{"formula": "LaAl7N8", "sg": "P4/mmm, no. 123", "xc": "PET-OMat-S (machine-learned potential)", "lowest zone-center optical phonon frequency (negative if imaginary) [cm^-1]": -528.8}
{"formula": "PtPd2NiSi4", "sg": "Pm, no. 6", "xc": "DFT-PBEsol", "E_f [eV atom⁻¹]": -0.63}
{"formula": "PbSi7C8", "sg": "Pm, no. 6", "xc": "DFT (LDA)", "atomic volume [Å^3/atom]": 10.8}
{"formula": "LuMn2O4", "sg": "I41/a, no. 88", "xc": "PBE+U", "atomic volume [Å^3/atom]": 11.1}
{"formula": "PbSb2O6-type calcium metaantimonate", "case": "+2.4% isotropic strain within the (10-10) plane", "xc": "CHGNet 0.3.0 (machine-learned potential)", "strain energy [meV/atom]": 6.207, "mean in-plane normal stress in the tension-positive convention [GPa]": 2.900}
{"formula": "fcc cobalt metal", "experimental value": "saturation moment per atom = 1.7 μB (fcc, approximate value)", "xc": "DFT (r2SCAN)", "magnetic moment per atom [μ_B/atom]": 1.84}
{"formula": "PbCd6HgSe8", "sg": "Pm, no. 6", "xc": "HSE06@PBE", "theoretical bandgap energy [eV]": 0.88}
{"formula": "Sc2In", "sg": "P63/mmc, no. 194", "case": "-1.2% isotropic strain within the (10-10) plane", "experimental value": "unstrained Sc2In (P63/mmc): a = 5.05, c = 6.3 Å (powder)", "xc": "DFT (r2SCAN)", "lattice constant c [Å]": 6.213, "ρ [g/cm^3]": 4.981, "average nearest-neighbor distance [Å]": 2.970, "shortest In–X distance (X in the first shell) [Å]": 2.902, "maximum distance from In to its first-shell neighbors [Å]": 3.342, "ε_zz (z normal to the (10-10) plane) [%]": 0.882}
{"formula": "TaRuC2", "sg": "P4/mmm, no. 123", "xc": "SCAN", "E_f [eV atom⁻¹]": 0.15}
{"formula": "SrPbZrTiO6", "sg": "Pmm2", "case": "+3% uniaxial strain along [001], other dimensions held", "xc": "hybrid DFT (HSE06)", "theoretical bandgap energy [eV]": 3.71}
{"formula": "MgCoSn2H6", "sg": "Amm2, no. 38", "xc": "DFT-PBE", "E_f [eV atom⁻¹]": 0.26}
{"formula": "stannic sulfide", "case": "freestanding sheet, -1.6% uniaxial strain along the shortest lattice vector", "xc": "HSE06@PBE", "theoretical bandgap energy [eV]": 2.25}
{"formula": "HfVMo2", "sg": "P2/m, no. 10", "xc": "DFT-PBEsol", "DOS within ~0.2 eV of E_F [states/eV per atom]": 1.114, "avg. Fermi velocity v_F [10⁵ m/s]": 3.916, "Voigt–Reuss–Hill shear modulus [GPa]": 57.03, "modulus of elasticity (Hill average) [GPa]": 156.1, "Poisson's ratio ν_H in the Hill approximation": 0.369, "longitudinal sound velocity v_l (polycrystalline) [km s⁻¹]": 4.989}
{"formula": "zinc-blende AlP", "sg": "F-43m", "case": "-2% biaxial strain in the (001) plane", "xc": "DFT-PBEsol", "strain energy [meV/atom]": 6.701, "mean in-plane normal stress in the tension-positive convention [GPa]": -2.682}
{"formula": "Ca2NH", "sg": "P-3m1", "xc": "SevenNet-0+D3(BJ) (machine-learned potential)", "incompressibility [GPa]": 53}
{"formula": "Sc2GeSiO7", "sg": "Cm, no. 8", "xc": "DFT (r2SCAN)", "electron effective mass m* [m0]": 2.30}
{"formula": "Cu3In2AlO6", "sg": "C2/m", "case": "+4.5% uniaxial strain along [001], other dimensions held", "xc": "DFT-PBE", "uniaxial tensile stress (negative in compression) [GPa]": 10.31}
{"formula": "LaSc2YO6", "sg": "R32", "xc": "MACE-MPA-0 (machine-learned potential)", "atomic volume [Å^3/atom]": 13.1}
{"formula": "KCNTe", "sg": "Pbcm", "xc": "PET-OMAD-S (machine-learned potential)", "incompressibility [GPa]": 12}
{"formula": "VTiSSe3", "sg": "P3m1", "xc": "rev-vdW-DF2", "E_f [eV atom⁻¹]": -0.99}
{"formula": "PtNiGe", "sg": "I-4m2, no. 119", "case": "-2.25% isotropic strain within the (001) plane", "xc": "SevenNet-l3i5 (machine-learned potential)", "atomic volume [Å^3/atom]": 15.4}
{"formula": "SrLaZnTaO6", "sg": "F-43m", "xc": "DFT-PBEsol", "theoretical smallest valence-to-conduction band gap at the same k-point [eV]": 2.968}
{"formula": "D022 titanium trialuminide", "xc": "DFT-PBEsol", "lowest zone-center optical phonon frequency (negative if imaginary) [cm^-1]": 202.7}
{"formula": "Ta3NbC4", "sg": "C2/m, no. 12", "xc": "DFT (r2SCAN)", "E_f [eV atom⁻¹]": -0.72}